First-principles data

DFT (r2SCAN) gives Ca₃CoNi₈ intermetallic [R3̄m] an atomic volume of 14.3 Å³ per atom.

DFT (r2SCAN) gives the potassium strontium cadmium antimonide K₂SrCdSb₂ [Pmc2₁] an atomic volume of 33.9 Å³ per atom.

DFT (r2SCAN) gives the niobium gallium silicide NbGaSi [C2/c] an atomic volume of 15.5 Å³ per atom.

DFT (r2SCAN) predicts that the barium zinc manganese nitride BaZnMnN₂ [P4/nmm] has an atomic volume of 14.6 Å³ per atom.

r2SCAN+rVV10 predicts that CdAu₂SiTe₄ [I222] has an atomic volume of 29.7 Å³ per atom.

r2SCAN+rVV10 predicts that nickel phosphorus triselenide [R3̄] has an atomic volume of 21.4 Å³ per atom.

DFT (r2SCAN) predicts that the zirconium manganese hydride Zr₂MnH₆ [I4/mmm] has an atomic volume of 8.6 Å³ per atom.

DFT (r2SCAN) predicts that Ba₈LaFe intermetallic [P3̄m1] has an atomic volume of 59.0 Å³ per atom.

DFT-PBE predicts that nitrate of potash [P4bm] has an atomic volume of 15.3 Å³ per atom. Experiment gives KNO3 (R3m) a volume of 15.92 Å³/atom (diffraction).

r2SCAN+U predicts that the potassium nickel cobalt fluoride K₂Ni₂CoF₉ [P4/nmm] has an atomic volume of 13.2 Å³ per atom.

DFT-PBE predicts that the nickel aluminum silicide Ni₃AlSi [Pnma] has an atomic volume of 12.3 Å³ per atom.

HSEsol predicts that the silver bismuth tin selenide AgBiSn₂Se₄ [R3m] has an atomic volume of 25.3 Å³ per atom.